When Li2HgBi (F-43m) is calculated with PET-OMat-S (machine-learned potential) (remark: doubtful: the cell is unstable against strain in DFT), the C11 is 22.52 GPa, the C12 is 40.22 GPa and the C44 is -7.59 GPa. When NbSiC2 (P-4m2) is calculated with PBE, the ρ is 4.825 g/cm3, the mean NN distance is 1.975 Å, the unit-cell parameter a is 3.218 Å, the c is 4.818 Å and the mean Nb-site bond distance (CN = 4) is 2.089 Å. We ran HSE06@PBE on antifluorite dilithium telluride and found that its computed VBM–CBM gap is 3.16 eV. When B1 gallium monophosphide is calculated with GFN1-xTB (tight binding), the mean atomic volume is 18.7 Å^3/atom. When GaP (F-43m) is measured, the volume is 20.24 Å³/atom (diffraction). We ran PW91 on Mg2CdZnO4 (P4mm) (+1.6% uniaxial deformation along [110]) and found that its mean atomic volume is 11.1 Å^3/atom. We ran rev-vdW-DF2 on Sn2Ge2SSe3 (Pm) (pressurized to 2 GPa) and found that its mean atomic volume is 23.5 Å^3/atom. We ran revPBE on cubic bismuth iron oxide and found that its computed VBM–CBM gap is 0.00 eV. We ran PBEsol on GaScN2 (P-4m2) and found that its mean atomic volume is 12.8 Å^3/atom. When SnGe3O8 (P2) is calculated with r²SCAN, the mean atomic volume is 9.9 Å^3/atom. When CrMoN2 (P3m1) is calculated with PBEsol, the ρ is 6.737 g/cm3, the mean NN distance is 1.872 Å, the unit-cell parameter a is 2.995 Å, the c is 5.584 Å and the mean Cr-site bond distance (CN = 4) is 1.834 Å. We ran PBEsol on diamond cubic Si (Fd-3m) and found that its computed VBM–CBM gap is 0.50 eV. Measurements on it find a band gap of 1.17 eV (0 K). When Ru5Ni (P-6m2) is calculated with SevenNet-0 (machine-learned potential), the B_0 is 281 GPa. We ran LDA on a 2D sheet of NbWSe4 (biaxial in-plane strain ε = +1.5%) and found that its work function Φ is 5.67 eV. When CsKGe2Br6 (Pm) is calculated with r2SCAN+D3(BJ), the m_e* is 0.57 m₀. When HfTa2NbN4 (Cmmm) is calculated with PBE, the mean density of states in a window of roughly ±0.2 eV centred on E_F is 0.385 states/eV per atom. We ran PET-OMat-S (machine-learned potential) on MgNiZn (Imma) (pressurized to 6 GPa) and found that its mean atomic volume is 13.8 Å^3/atom. We ran PET-OMAD-S (machine-learned potential) on Cd2Zn6S7Se (P3m1) and found that its B_0 is 69 GPa. When In3Ga2N5 (R3m) is calculated with PET-OMAD-S (machine-learned potential) (remark: without LO-TO splitting), the highest Γ-point phonon frequency is 674 cm-1. We ran PBEsol on ScInAlGaO6 (R3) and found that its mean atomic volume is 10.6 Å^3/atom. We ran PBEsol on Pd3Ir2NiSi3 (Pm) and found that its heat of formation is -0.62 eV/atom. When P2TeO8 (Pnnm) (+4.5% biaxial strain in the (001) plane) is calculated with PET-OMAD-S (machine-learned potential), the mean atomic volume is 13.8 Å^3/atom. We ran PBE on Ni6Ge2P (P-62m) and found that its mean density of states in a window of roughly ±0.2 eV centred on E_F is 0.226 states/eV per atom. We ran HSE06@PBE on SrZrN2 (R-3m) ((0001) biaxial strain, ε = -1.6%) and found that its computed VBM–CBM gap is 1.20 eV. We ran r²SCAN on Ga5InAs6 (P3m1) and found that its m_e* is 0.04 m₀. When TaTiRu2 (P4/mmm) (+4.5% shear deformation between [110] and [001]) is calculated with PBEsol, the average band velocity magnitude at E_F is 3.391 10⁵ m/s, the energy relative to the unstrained structure is 8.889 meV per atom and the shear stress is 4.345 GPa. We ran PET-OMAD-S (machine-learned potential) on Ga3InP3Sb (Pmm2) (remark: without LO-TO splitting) and found that its highest Γ-point phonon frequency is 342 cm-1. We ran revTPSS on CsAuBr3 (C2/m) (in the unit cell of RbAuBr3) and found that its computed VBM–CBM gap is 0.68 eV. In the lab, unstrained CsAuBr3 (I4/mmm) shows a band gap of 1.6 eV. When cubic gadolinium orthoaluminate is calculated with MACE-MPA-0 (machine-learned potential), the mean atomic volume is 10.4 Å^3/atom. Measurements on GdAlO3 (Pnma) find a volume of 10.38 Å³/atom (295 K, diffraction). We ran rev-vdW-DF2 on bismuth sesquioxide (Fd-3m) and found that its mean atomic volume is 17.8 Å^3/atom. In the lab, Bi2O3 (P-421c) shows a volume of 16.91 Å³/atom (diffraction). When MoOs2Al (Fm-3m) is calculated with r2SCAN+rVV10, the mean density of states in a window of roughly ±0.2 eV centred on E_F is 0.606 states/eV per atom and the average band velocity magnitude at E_F is 3.643 10⁵ m/s. We ran MACE-MPA-0 (machine-learned potential) on HfTiSiGe (Pm) and found that its mean atomic volume is 16.6 Å^3/atom. When CdZnSSe (P3m1) ((0001) biaxial strain, ε = -0.75%) is calculated with Stillinger-Weber (force field), the energy relative to the unstrained structure is 1.108 meV per atom and the direction-averaged in-plane stress σ_ip (positive for tension) is -1.014 GPa.